In experiments on Cr (Im-3m) at ambient pressure, the transverse speed of sound is 4.005 km/s (polycrystal, 293 K) and the Debye temperature is 630 K (low-temperature value). In experiments on Cr (bcc, Im-3m) at ambient pressure, the longitudinal speed of sound is 6622 m/s (polycrystal). At the PET-OMAD-S (machine-learned potential) level, bcc Cr (at a pressure of 2 GPa) shows an aggregate compressional wave velocity V_P of 6.989 km s⁻¹, an aggregate shear-wave velocity V_S of 3.490 km s⁻¹ and a Debye temperature from elastic constants of 523.9 K.
Experimentally, unstrained MgO (Fm-3m) has a Debye temperature of 946 K (calorimetric, low-temperature limit). Experimentally, unstrained MgO (periclase, Fm-3m) has a transverse speed of sound of 5.997 km/s (polycrystal, 298 K, ultrasonic interferometry). Experimentally, unstrained MgO (rock salt, Fm-3m) has a longitudinal speed of sound of 9.708 km/s (298 K, Hill average from single-crystal constants, ultrasonic pulse). According to PBEsol, MgO (Fm-3m) (+6.75% shear strain between [001] and [110]) has an aggregate compressional wave velocity V_P of 9.503 km s⁻¹, an aggregate shear-wave velocity V_S of 5.882 km s⁻¹ and a Debye temperature from elastic constants of 916.4 K.
According to MACE-MPA-0 (machine-learned potential), TaWTiRu (F-43m) (in the TaWMoRu lattice) has an aggregate compressional wave velocity V_P of 5.251 km s⁻¹, an aggregate shear-wave velocity V_S of 2.398 km s⁻¹ and a Debye temperature from elastic constants of 320.0 K.
According to PBEsol, YGaN2 (P3m1) (-2.25% isotropic strain within the (11-20) plane) has an aggregate compressional wave velocity V_P of 5.853 km s⁻¹, an aggregate shear-wave velocity V_S of 2.572 km s⁻¹ and a Debye temperature from elastic constants of 355.8 K.
At the PBEsol level, antifluorite K2Te (-1% isotropic strain within the (001) plane) shows an aggregate compressional wave velocity V_P of 3.085 km s⁻¹, an aggregate shear-wave velocity V_S of 1.630 km s⁻¹ and a Debye temperature from elastic constants of 154.3 K.
When unstrained CdTe (F-43m) is measured, the Debye temperature is 158 K. When unstrained CdTe (zincblende, F-43m) is measured, the longitudinal speed of sound is 3.4 km/s (300 K) and the transverse speed of sound is 1.7 km/s (300 K). At the PBEsol level, CdTe (+2% isotropic strain within the (001) plane) shows an aggregate compressional wave velocity V_P of 3.164 km s⁻¹, an aggregate shear-wave velocity V_S of 1.563 km s⁻¹ and a Debye temperature from elastic constants of 160.3 K.
In the lab, ZnO (P63mc) at ambient pressure shows a longitudinal speed of sound of 6350 m/s. In the lab, ZnO (wurtzite, P63mc) at ambient pressure shows a Debye temperature of 400 K (300 K). In the lab, ZnO (zincite, P63mc) at ambient pressure shows a transverse speed of sound of 2.95 km/s. At the PET-OMAD-S (machine-learned potential) level, B3 ZnO (at a pressure of 3 GPa) shows an aggregate compressional wave velocity V_P of 5.906 km s⁻¹, an aggregate shear-wave velocity V_S of 2.477 km s⁻¹ and a Debye temperature from elastic constants of 368.9 K.
At the PET-OMAD-S (machine-learned potential) level, rock-salt BaTe (Fm-3m) shows an aggregate compressional wave velocity V_P of 3.114 km s⁻¹, an aggregate shear-wave velocity V_S of 1.728 km s⁻¹ and a Debye temperature from elastic constants of 165.0 K.
According to PBEsol, GaAlN2 (R3m) (+1.6% isotropic strain within the (0001) plane) has an aggregate compressional wave velocity V_P of 8.352 km s⁻¹, an aggregate shear-wave velocity V_S of 4.882 km s⁻¹ and a Debye temperature from elastic constants of 719.9 K.
At the PET-OMAD-S (machine-learned potential) level, B2 OsAl shows an aggregate compressional wave velocity V_P of 5.359 km s⁻¹, an aggregate shear-wave velocity V_S of 2.891 km s⁻¹ and a Debye temperature from elastic constants of 404.5 K.
Experimentally, BN (cubic, zinc blende, F-43m) at ambient pressure has a Debye temperature of 1730 K. Experimentally, BN (zinc blende, F-43m) at ambient pressure has a longitudinal speed of sound of 16000 m/s, or 16 km/s (orientational average, inelastic X-ray scattering) and a transverse speed of sound of 11200 m/s (orientational average, inelastic X-ray scattering). According to PET-OMAD-S (machine-learned potential), zinc-blende BN (at a pressure of 20 GPa) has an aggregate compressional wave velocity V_P of 15.80 km s⁻¹, an aggregate shear-wave velocity V_S of 9.856 km s⁻¹ and a Debye temperature from elastic constants of 1824 K.
In experiments on KCl (Fm-3m), the longitudinal speed of sound is 3.929 km/s (rock salt, single crystal, 298 K, Hill average of single-crystal elastic constants, ultrasonic pulse), the transverse speed of sound is 2.183 km/s (rock salt, single crystal, 297 K, Hill average of single-crystal elastic constants, resonance) and the Debye temperature is 230 K (low-temperature value). According to PBEsol, rock-salt KCl (Fm-3m) has an aggregate compressional wave velocity V_P of 3.968 km s⁻¹, an aggregate shear-wave velocity V_S of 2.219 km s⁻¹ and a Debye temperature from elastic constants of 235.5 K.
According to PET-OMAD-S (machine-learned potential), Sn7Ge (P-43m) has an aggregate compressional wave velocity V_P of 3.390 km s⁻¹, an aggregate shear-wave velocity V_S of 1.809 km s⁻¹ and a Debye temperature from elastic constants of 187.2 K.
According to PBEsol, HfSnO4 (I4_1md) has an aggregate compressional wave velocity V_P of 6.424 km s⁻¹, an aggregate shear-wave velocity V_S of 3.420 km s⁻¹ and a Debye temperature from elastic constants of 492.5 K.
According to PET-OMAD-S (machine-learned potential), B2 RhAl (at a pressure of 3 GPa) has an aggregate compressional wave velocity V_P of 6.410 km s⁻¹, an aggregate shear-wave velocity V_S of 3.539 km s⁻¹ and a Debye temperature from elastic constants of 500.7 K.
At the PBEsol level, half-Heusler LiZnAs shows an aggregate compressional wave velocity V_P of 4.975 km s⁻¹, an aggregate shear-wave velocity V_S of 3.023 km s⁻¹ and a Debye temperature from elastic constants of 387.0 K.
According to PBEsol, LaSn2Pb (P4/mmm) has an aggregate compressional wave velocity V_P of 3.351 km s⁻¹, an aggregate shear-wave velocity V_S of 1.817 km s⁻¹ and a Debye temperature from elastic constants of 200.2 K.
In the lab, unstrained AlP (F-43m) shows a Debye temperature of 687 K (300 K). According to PBEsol, B3 AlP (+1.2% shear, axes [110] and [001]) has an aggregate compressional wave velocity V_P of 7.932 km s⁻¹, an aggregate shear-wave velocity V_S of 4.423 km s⁻¹ and a Debye temperature from elastic constants of 536.2 K.
When AlAs (F-43m) is measured, the longitudinal speed of sound is 5.7 km/s (approximate, derived from GaAs/AlAs superlattice line frequencies with elastic model, along growth axis, Raman folded acoustic phonons) and the Debye temperature is 417 K (cubic, 300 K). At the PBE level, AlAs shows an aggregate compressional wave velocity V_P of 5.790 km s⁻¹, an aggregate shear-wave velocity V_S of 3.332 km s⁻¹ and a Debye temperature from elastic constants of 384.2 K.
According to PBEsol, B2NP (P-4m2) (-0.5% biaxial strain in the (001) plane) has an aggregate compressional wave velocity V_P of 12.75 km s⁻¹, an aggregate shear-wave velocity V_S of 8.120 km s⁻¹ and a Debye temperature from elastic constants of 1304 K.
Experimentally, SrF2 (Fm-3m) has a longitudinal speed of sound of 5.248 km/s (fluorite, 295 K, Hill average of single-crystal constants, ultrasonic pulse), a transverse speed of sound of 2.84 km/s (fluorite, polycrystal) and a Debye temperature of 380 K. According to PET-OMAD-S (machine-learned potential), cubic SrF2 has an aggregate compressional wave velocity V_P of 5.267 km s⁻¹, an aggregate shear-wave velocity V_S of 2.848 km s⁻¹ and a Debye temperature from elastic constants of 376.3 K.
Experimentally, unstrained GaP (F-43m) has a longitudinal speed of sound of 6.32 km/s (298 K) and a transverse speed of sound of 3.75 km/s. Experimentally, unstrained GaP (cubic, F-43m) has a Debye temperature of 445 K (300 K). According to PBEsol, GaP (+1% isotropic strain within the (001) plane) has an aggregate compressional wave velocity V_P of 6.062 km s⁻¹, an aggregate shear-wave velocity V_S of 3.571 km s⁻¹ and a Debye temperature from elastic constants of 431.9 K.
According to PBEsol, T2-MgAl2C2 (+1% uniaxial strain parallel to [11-20]) has an aggregate compressional wave velocity V_P of 9.364 km s⁻¹, an aggregate shear-wave velocity V_S of 5.618 km s⁻¹ and a Debye temperature from elastic constants of 821.1 K.
As measured, LuH2 (Fm-3m) has a Debye temperature of 361 K. According to PET-OMAD-S (machine-learned potential), fluorite-type LuH2 has an aggregate compressional wave velocity V_P of 5.011 km s⁻¹, an aggregate shear-wave velocity V_S of 3.205 km s⁻¹ and a Debye temperature from elastic constants of 482.9 K.